DFT results

compound, symmetry, system, method, remark, result, expt.
Sc6Fe2Tl, Immm, -, r2SCAN, -, largest atomic moment 2.20 μB; magnetisation 0.07 T; size of the spin polarisation at Fermi level 6 %; lead of parallel spins over the best other order 17 meV per magnetic atom, -
BiTaO4, P-1, -, r2SCAN+rVV10, -, "electrons' distance to the next band at their edge 0.30 eV; holes' least distance to the next band, among the states near their edge 0.20 eV; hole mass in the lightest direction 0.74 mₑ; hole mass in the heaviest direction 11.36 mₑ; distance from the holes' edge to the other spin's 0.00 eV; holes' distance to the next band at their edge 0.48 eV", -
crednerite (CuMnO2), -, -, r2SCAN+U, -, largest atomic moment 3.36 μB; magnetisation 0.00 T; lead of parallel spins over the best other order -31 meV per magnetic atom, "ordered moment = 3.03 μB (for Mn, 4 K, neutron powder diffraction)"
Cu2CdSnSeS3(010) slab, No. 8, -, "DD-RSH-CAM, as a correction to r2SCAN+rVV10", a learned potential puts a cut that couldn't be used 0.26 J/m² lower, ionisation energy by DD-RSH-CAM 6.53 eV; electron affinity by DD-RSH-CAM 4.93 eV, -
Zr2Rh, No. 139, -, r2SCAN, -, bulk modulus 141 GPa, -
ordered NiGe0.25Si0.75(012) slab, No. 11, -, r2SCAN, -, adsorption energy of whole H2S in r2SCAN -0.41 eV, -
BiInTe2, R-3m, (10-14) surface, r2SCAN+rVV10, -, surface energy 0.36 J/m², -
Sc5MgCo4, No. 123, -, r2SCAN, -, shear modulus 53 GPa; Young's modulus 130 GPa, -
CaCd2As2, P-3m1, (10-11) surface, r2SCAN, -, surface energy 0.47 J/m², -
hübnerite (MnWO4), -, -, r2SCAN+rVV10, -, net moment 0.00 μB per atom, -
HgBiAs, No. 31, -, r2SCAN+rVV10, -, bulk modulus 41 GPa, -
Zr3AlN(130) slab, No. 63, -, r2SCAN, "on (130), O next to Zr, H to Al and Zr", energy of H2O's fragments side by side in r2SCAN -2.39 eV, -
GaNbO4, No. 12, -, r2SCAN, -, energy of formation -2.57 eV per atom, -
Bi2SiO5, No. 36, -, r2SCAN, -, theoretical least direct gap 3.31 eV, -
Ca3Au2Bi2, Cmmm, (151) surface, r2SCAN+rVV10, -, surface energy 0.78 J/m², -
Tl3BSe3(011) slab, No. 11, -, r2SCAN, -, surface energy 0.12 J/m², -
Ca3PdP2, Pnma, -, DD-RSH-CAM with spin-orbit coupling, -, theoretical excess of the least direct gap over the band gap by DD-RSH-CAM 0.05 eV, -
Cr5N6, No. 193, -, r2SCAN, -, energy of formation -0.57 eV per atom, -
Ca3GeSi2O9, No. 15, -, r2SCAN, -, shear modulus 47 GPa; Young's modulus 119 GPa, -
NaScP2O7, No. 14, -, r2SCAN+rVV10, -, density 2.89 g/cm³; energy above competing phases -7 meV/atom; cohesive energy 5.82 eV/atom, -
Ca23ZnSn4O32, No. 65, -, r2SCANh, -, static permittivity 18.4, -
NaCl-type YS, -, -, r2SCAN, -, bulk modulus 100 GPa, "bulk modulus = 96.95 GPa (single crystal, from ultrasonic single-crystal elastic constants)"
Zr4CuSi, No. 124, -, r2SCAN, -, energy of formation -0.44 eV per atom, -
Ag2ZnGeTe4, No. 82, "neutral tellurium-site vacancy, at the Te-rich extreme", r2SCAN+rVV10, -, defect formation energy 1.82 eV, -
CuGePSe, No. 160, -, r2SCAN, -, density 5.02 g/cm³; energy above competing phases 23 meV/atom; cohesive energy 3.62 eV/atom; states at Fermi level 0.12 per eV per atom, -
YTa3N6, No. 11, interstitial silver, r2SCAN, -, volume that one added Ag atom takes up 28.0 Å³; change of the cell's net moment with one Ag atom added 0.00 μB, -
Ta2NbC3(01-12) slab, No. 164, slab: large, "BEEF-vdW, on RPBE's structures", -, adsorption energy of CO by BEEF-vdW -0.73 eV, -
Y2Al, Pnma, -, r2SCAN, -, elongation of the equilibrium shape 1.04; flatness of the equilibrium shape 1.016; share of the equilibrium shape on its main form of face 21 %; mean surface energy of the equilibrium shape 1.17 J/m²; formation energy of a 5 nm particle -0.090 eV per atom; sphericity of the equilibrium shape 0.96, -
Pb2LuTaO6, No. 87, -, HSE06, -, volume 14.0 Å³ per atom, -
PtZnSn, No. 216, -, r2SCAN, -, net moment 0.00 μB per atom, -
Sc36Co13In5, No. 12, -, r2SCAN, the magnetic order is undecided, net moment 0.01 μB per atom, -
AgGaTe2, No. 122, -, r2SCAN, -, volume 30.7 Å³ per atom, volume = 29.51 Å³/atom (diffraction)